{"compound": "ZrSnS3", "space_group": "Pnma", "method": "r2SCAN+rVV10, corrected for spin-orbit coupling", "formation energy [eV/atom]": -1.30}
{"compound": "YbFe2O4", "space_group": "R-3m, rhombohedral", "method": "PBE+U", "formation energy [eV/atom]": -2.21}
{"compound": "K3Mo10O30", "space_group": "C2/m", "method": "RPBE", "volume [Å³/atom]": 16.2, "experiment": "volume 14.08 Å³/atom (diffraction)"}
{"compound": "Au2HfAl", "space_group": "Fm-3m, cubic", "method": "r2SCAN0", "volume [Å³/atom]": 17.6}
{"compound": "YVO4", "space_group": "I41/amd", "method": "r2SCAN", "electronic permittivity": 3.95}
{"compound": "B2 GdRh", "method": "r2SCAN+D4", "magnetic moment [μB/atom]": 3.48, "experiment": "GdRh (phase not stated): saturation moment per atom 3.3 μB (4.2 K)"}
{"compound": "rock-salt SrSe", "space_group": "Fm-3m, cubic", "method": "PBE0", "static dielectric constant": 10.6, "experiment": "static permittivity 8.5"}
{"compound": "rock-salt TiC", "space_group": "Fm-3m, cubic", "method": "optB88-vdW", "volume [Å³/atom]": 10.2, "experiment": "volume 10.13 Å³/atom (diffraction)"}
{"compound": "NaBO2", "space_group": "R-3c, rhombohedral", "method": "r2SCAN0", "lattice constant a [Å]": 11.805, "lattice constant c [Å]": 6.314, "experiment": "a = 11.925, c = 6.439 Å (X-ray diffraction)"}
{"compound": "beta-RuP4", "space_group": "P-1, triclinic", "method": "PBE0", "volume [Å³/atom]": 15.4, "experiment": "volume 15.44 Å³/atom (diffraction)"}
{"compound": "LaOs2", "space_group": "P63/mmc, hexagonal", "method": "r2SCAN+D3", "magnetic moment [μB/atom]": 0.00}
{"compound": "scheelite SrWO4", "method": "PBEsol", "remark": "the highest polar mode's", "TO phonon at Γ [cm⁻¹]": 796}
{"compound": "2-MnP4", "space_group": "P-1", "method": "r2SCAN", "spin moment of Mn [μB]": 0.00}
{"compound": "columbite-type NiNb2O6", "method": "PBE+D3", "remark": "D3 may have made this false", "lattice constant a [Å]": 14.013, "lattice constant b [Å]": 5.698, "lattice constant c [Å]": 5.023, "experiment": "a = 14.023, b = 5.677, c = 5.018 Å (columbite, orthorhombic, 300 K, Pbcn setting, powder XRD, on the paper's own axes)"}
{"compound": "Sc5Si3", "space_group": "P63/mcm, hexagonal", "method": "optB88-vdW", "volume [Å³/atom]": 19.5}
{"compound": "UAs2", "space_group": "P4/nmm", "method": "PET-OMATPES (a learned potential that was trained on r2SCAN), at its own relaxed structure and not DFT's", "volume [Å³/atom]": 21.9, "experiment": "volume 21.15 Å³/atom (diffraction)"}